tetragonal MgAuIn in P4<sub>2</sub>/mmc, no. 131 | r²SCAN | E<sub>form</sub>: -0.46 eV atom⁻¹
(NS2Cl4)2(SO4) in P1 | r2SCAN+D4 | E<sub>form</sub>: -0.34 eV atom⁻¹
monoclinic LiCr<sub>2</sub>F<sub>6</sub> in Pc, no. 7 | r2SCAN+U | E<sub>form</sub>: -2.97 eV atom⁻¹
tetragonal Ta<sub>12</sub>Re<sub>4</sub>PdSe<sub>2</sub> in I4/mmm, no. 139 | r²SCAN | E<sub>form</sub>: -0.38 eV atom⁻¹
KLiMgAs2 in I-4m2 | r2SCAN+rVV10 | E<sub>form</sub>: -0.70 eV atom⁻¹
orthorhombic CrVO<sub>3</sub>F in Amm2, no. 38 | PBE+U | E<sub>form</sub>: -2.56 eV atom⁻¹
orthorhombic RePS in Pmn2<sub>1</sub>, no. 31 | r²SCAN | E<sub>form</sub>: -0.47 eV atom⁻¹
orthorhombic Ba<sub>6</sub>NiHgSn in Immm, no. 71, non-spin-polarized | r²SCAN | E<sub>form</sub>: -0.27 eV atom⁻¹
Mg5Co2O8 in Immm | r2SCAN+U | E<sub>form</sub>: -2.41 eV atom⁻¹
YBi3Fe4O12 in Pm | r2SCAN+U | E<sub>form</sub>: -1.85 eV atom⁻¹
tetragonal Na<sub>2</sub>ZnH<sub>4</sub> in I-42d, no. 122 | GGA-PBE | E<sub>form</sub>: -0.15 eV atom⁻¹
tetragonal LaIrC<sub>2</sub> in P4<sub>1</sub>, no. 76 | GGA-PBE | E<sub>form</sub>: -0.30 eV atom⁻¹
triclinic BiNiReO<sub>6</sub> in P-1, no. 2 | r2SCAN+U | E<sub>form</sub>: -1.58 eV atom⁻¹
rhombohedral ordered MnSe<sub>0.5</sub>S<sub>0.5</sub> in R-3m, no. 166 | HSE | E<sub>form</sub>: -1.09 eV atom⁻¹
NiAs-type ZrTe | r²SCAN | E<sub>form</sub>: -0.96 eV atom⁻¹
CsPtAlO4 in Pmmn | r2SCAN+rVV10 | E<sub>form</sub>: -1.94 eV atom⁻¹
CrV2O5 in Cc | r2SCAN+U | E<sub>form</sub>: -2.45 eV atom⁻¹
orthorhombic BaSi in Cmcm, no. 63 | GGA-PBE | E<sub>form</sub>: -0.45 eV atom⁻¹; vs experiment: formation enthalpy = -100.2 kJ/mol, or -0.5193 eV/atom (powder, Knudsen effusion vapour pressures)
DyPdPtIn in P4/nmm | GGA-PBE | E<sub>form</sub>: -0.87 eV atom⁻¹
hexagonal LiEu<sub>3</sub>N<sub>2</sub> in P-6m2, no. 187 | r²SCAN | E<sub>form</sub>: -0.85 eV atom⁻¹
monoclinic GdSc<sub>2</sub>B<sub>6</sub> in C2/m, no. 12 | r²SCAN | E<sub>form</sub>: -0.73 eV atom⁻¹
triclinic AuVCl<sub>6</sub> in P-1, no. 2 | r2SCAN+rVV10 | E<sub>form</sub>: -1.02 eV atom⁻¹
Ba2Cu2Cd2S5 in C2/m | r²SCAN | E<sub>form</sub>: -1.25 eV atom⁻¹
tetragonal PtSe in P4<sub>2</sub>/mmc, no. 131 | r2SCAN+rVV10 | E<sub>form</sub>: -0.33 eV atom⁻¹